Relaxed structures from a DFT study of vanadium (V, which isn't a vacancy) on C's site in SiC (F-43m)

They can include metastable forms and reference structures, such as a clean host or a free molecule. Learned potentials proposed many of the starting structures, and made any amorphous part.

A periodic cell (C35Si36V, charge +4, atomic moments summing to 0.8 μB), relaxed in r2SCAN with forces of up to 0.31 eV/Å left:
72
Lattice="0 -4.3567 8.7134 8.7134 0 4.3567 -4.3567 8.7134 0" pbc="T T T"
C -1.142 3.292 1.071
V 1.993 2.043 2.004
Si 2.234 -0.287 2.23
Si -0.267 2.201 2.24
Si -2.217 4.37 2.187
Si 0.012 6.51 2.182
C 3.234 1.094 3.232
C 1.052 -1.142 3.291
C -1.168 1.059 3.312
C 1.097 3.273 3.259
C -1.096 5.44 3.259
C 3.287 5.476 3.286
C 1.086 7.625 3.254
Si -0.021 -0.01 4.365
Si 4.374 -0.037 4.371
Si 6.517 2.174 4.355
Si -0.044 4.374 4.375
Si 4.359 4.358 4.362
Si -2.181 6.499 4.38
Si 2.174 6.545 4.356
Si 2.171 2.191 4.509
C 3.259 -1.093 5.431
C 5.427 1.089 5.432
C -1.091 3.25 5.441
C -3.277 5.429 5.446
C 1.108 5.434 5.416
C 5.431 5.446 5.439
C 1.068 1.081 5.45
C 3.281 3.276 5.461
C 3.273 7.641 5.466
Si -0.013 -2.182 6.501
Si 2.184 0.007 6.517
Si 6.499 -0.01 6.535
Si -0.013 2.176 6.549
Si 4.363 2.178 6.547
Si -2.177 4.342 6.505
Si 2.172 4.361 6.542
Si 0.025 6.532 6.494
Si 4.334 6.5 6.533
C 1.067 -1.077 7.573
C 5.435 -1.104 7.619
C -1.09 1.074 7.617
C 3.257 1.085 7.616
C -3.243 3.277 7.634
C 1.089 3.261 7.612
C 5.437 3.265 7.628
C -1.038 5.411 7.551
C 3.256 5.436 7.619
Si 2.244 -2.162 8.449
Si 6.548 -2.18 8.693
Si -0.007 -0.008 8.703
Si 4.373 0.022 8.669
Si -2.181 2.136 8.698
Si 2.183 2.192 8.694
Si 6.49 2.181 8.736
Si 0.02 4.343 8.695
Si 4.345 4.352 8.708
C 5.469 -3.282 9.786
C 3.258 -1.096 9.803
C 7.611 -1.096 9.793
C 1.084 1.098 9.779
C 5.42 1.074 9.823
C -1.062 3.214 9.765
C 3.267 3.261 9.799
Si 4.508 -2.173 10.877
Si 6.544 0 10.882
Si 2.19 0.168 10.892
Si 4.356 2.19 10.881
Si 2.191 4.336 10.882
C 7.631 -3.25 11.988
C 5.454 -1.08 11.988
Si 4.288 4.289 12.998

A periodic cell (C35Si36V, charge +4, atomic moments summing to 2.1 μB), relaxed in r2SCAN with forces of up to 0.14 eV/Å left:
72
Lattice="0 -4.3567 8.7134 8.7134 0 4.3567 -4.3567 8.7134 0" pbc="T T T"
C -1.143 3.294 1.056
V 2.092 2.086 2.095
Si -0.27 2.242 2.236
Si -2.22 4.376 2.183
Si 0.009 6.513 2.181
Si 2.246 -0.279 2.251
C 1.049 -1.144 3.291
C -1.144 1.056 3.288
C 3.268 1.052 3.265
C 1.062 3.265 3.26
C -1.097 5.44 3.258
C 3.282 5.465 3.278
C 1.089 7.617 3.255
Si 6.518 2.168 4.349
Si -0.016 -0.011 4.36
Si 4.386 -0.048 4.384
Si -0.049 4.38 4.383
Si 4.358 4.357 4.358
Si -2.184 6.5 4.381
Si 2.17 6.537 4.355
Si 2.182 2.187 4.526
C 3.257 -1.1 5.439
C 5.435 1.087 5.438
C -1.094 3.25 5.439
C -3.28 5.428 5.445
C 1.102 5.434 5.425
C 5.43 5.447 5.435
C 1.067 1.08 5.453
C 3.282 3.282 5.465
C 3.267 7.63 5.458
Si -0.022 -2.186 6.496
Si 2.183 0.008 6.517
Si 6.507 -0.015 6.529
Si -0.015 2.18 6.548
Si 4.366 2.177 6.546
Si -2.189 4.337 6.508
Si 2.171 4.362 6.547
Si 0.016 6.532 6.507
Si 4.333 6.503 6.53
C 1.048 -1.073 7.568
C 5.436 -1.107 7.617
C -1.095 1.08 7.613
C 3.256 1.086 7.616
C -3.254 3.266 7.624
C 1.084 3.264 7.613
C 5.439 3.265 7.624
C -1.067 5.406 7.572
C 3.258 5.436 7.618
Si 2.225 -2.13 8.445
Si 6.548 -2.182 8.691
Si -0.014 0.003 8.695
Si 4.381 0.025 8.663
Si -2.186 2.144 8.695
Si 2.18 2.193 8.693
Si 6.499 2.185 8.728
Si 0.01 4.342 8.7
Si 4.345 4.352 8.706
C 5.469 -3.286 9.783
C 3.262 -1.102 9.768
C 7.609 -1.094 9.787
C 1.081 1.098 9.775
C 5.428 1.075 9.812
C -1.069 3.216 9.764
C 3.266 3.259 9.795
Si 4.526 -2.178 10.886
Si 6.547 0.003 10.878
Si 2.185 0.165 10.887
Si 4.355 2.184 10.871
Si 2.189 4.331 10.879
C 7.622 -3.257 11.978
C 5.458 -1.076 11.986
Si 4.277 4.277 12.985

A periodic cell (C35Si36V, charge +4, net moment 1 μB), relaxed in HSE06 with forces of up to 0.11 eV/Å left:
72
Lattice="0 -4.3567 8.7134 8.7134 0 4.3567 -4.3567 8.7134 0" pbc="T T T"
C -1.138 3.285 1.073
V 2.014 2.064 2.024
Si 2.238 -0.276 2.236
Si -0.255 2.197 2.238
Si -2.216 4.369 2.185
Si 0.013 6.511 2.181
C 3.227 1.094 3.225
C 1.055 -1.138 3.287
C -1.165 1.059 3.308
C 1.097 3.267 3.251
C -1.095 5.439 3.256
C 3.29 5.478 3.288
C 1.085 7.627 3.253
Si -0.019 -0.008 4.362
Si 4.37 -0.037 4.369
Si 6.518 2.171 4.356
Si -0.043 4.369 4.371
Si 4.36 4.358 4.363
Si -2.182 6.497 4.379
Si 2.172 6.547 4.355
Si 2.169 2.192 4.509
C 3.256 -1.093 5.43
C 5.423 1.088 5.43
C -1.092 3.248 5.439
C -3.276 5.427 5.445
C 1.107 5.433 5.411
C 5.432 5.447 5.441
C 1.066 1.081 5.452
C 3.281 3.276 5.462
C 3.274 7.645 5.463
Si -0.011 -2.185 6.501
Si 2.182 0.007 6.517
Si 6.496 -0.009 6.533
Si 4.361 2.176 6.547
Si -2.178 4.341 6.505
Si 2.171 4.361 6.541
Si 0.025 6.531 6.49
Si 4.335 6.503 6.53
Si -0.014 2.177 6.551
C 1.068 -1.081 7.577
C 5.433 -1.105 7.617
C -1.091 1.073 7.62
C 3.255 1.084 7.618
C -3.245 3.279 7.638
C 1.087 3.264 7.614
C 5.438 3.262 7.627
C -1.042 5.414 7.554
C 3.258 5.437 7.616
Si 2.24 -2.165 8.46
Si 6.549 -2.179 8.692
Si -0.006 -0.01 8.705
Si 4.368 0.017 8.669
Si -2.182 2.138 8.7
Si 2.183 2.194 8.695
Si 6.488 2.177 8.738
Si 0.017 4.347 8.697
Si 4.347 4.352 8.705
C 5.471 -3.283 9.785
C 3.251 -1.102 9.803
C 7.614 -1.096 9.793
C 1.083 1.099 9.778
C 5.416 1.07 9.822
C -1.067 3.22 9.768
C 3.269 3.262 9.799
Si 4.508 -2.174 10.876
Si 6.544 -0.001 10.883
Si 2.192 0.172 10.893
Si 4.358 2.189 10.881
Si 2.193 4.338 10.881
C 7.635 -3.253 11.991
C 5.455 -1.082 11.989
Si 4.283 4.281 12.991

A periodic cell (C35Si36V, charge +4, net moment 1 μB), relaxed in DD-RSH-CAM:
72
Lattice="0 -4.3567 8.7134 8.7134 0 4.3567 -4.3567 8.7134 0" pbc="T T T"
C -1.138 3.286 1.072
V 2.006 2.064 2.017
Si 2.245 -0.28 2.242
Si -0.261 2.204 2.248
Si -2.217 4.37 2.186
Si 0.014 6.511 2.181
C 3.226 1.091 3.225
C 1.053 -1.138 3.287
C -1.167 1.057 3.311
C 1.095 3.269 3.252
C -1.095 5.44 3.256
C 3.29 5.479 3.289
C 1.085 7.627 3.253
Si -0.02 -0.008 4.364
Si 4.37 -0.035 4.368
Si 6.518 2.17 4.356
Si -0.042 4.369 4.371
Si 4.36 4.358 4.362
Si -2.181 6.497 4.38
Si 2.172 6.546 4.355
Si 2.169 2.191 4.506
C 3.257 -1.093 5.43
C 5.423 1.088 5.43
C -1.092 3.248 5.44
C -3.276 5.427 5.446
C 1.108 5.433 5.41
C 5.432 5.447 5.44
C 1.065 1.081 5.452
C 3.281 3.276 5.461
C 3.273 7.644 5.463
Si -0.011 -2.186 6.502
Si 2.183 0.008 6.517
Si 6.496 -0.009 6.532
Si 4.361 2.176 6.547
Si -2.178 4.34 6.505
Si 2.172 4.361 6.54
Si 0.027 6.531 6.489
Si 4.334 6.503 6.53
Si -0.014 2.177 6.551
C 1.067 -1.081 7.578
C 5.434 -1.105 7.618
C -1.091 1.073 7.62
C 3.256 1.084 7.618
C -3.245 3.278 7.637
C 1.088 3.264 7.613
C 5.438 3.262 7.627
C -1.039 5.412 7.552
C 3.258 5.437 7.616
Si 2.25 -2.159 8.453
Si 6.549 -2.179 8.692
Si -0.006 -0.008 8.705
Si 4.368 0.017 8.67
Si -2.183 2.138 8.7
Si 2.183 2.194 8.694
Si 6.487 2.177 8.74
Si 0.018 4.347 8.696
Si 4.346 4.352 8.706
C 5.471 -3.283 9.784
C 3.252 -1.1 9.801
C 7.614 -1.097 9.794
C 1.083 1.1 9.777
C 5.416 1.07 9.823
C -1.066 3.22 9.766
C 3.269 3.262 9.799
Si 4.505 -2.175 10.876
Si 6.543 -0.002 10.883
Si 2.192 0.172 10.893
Si 4.358 2.189 10.881
Si 2.192 4.338 10.881
C 7.634 -3.254 11.991
C 5.454 -1.083 11.989
Si 4.283 4.281 12.992
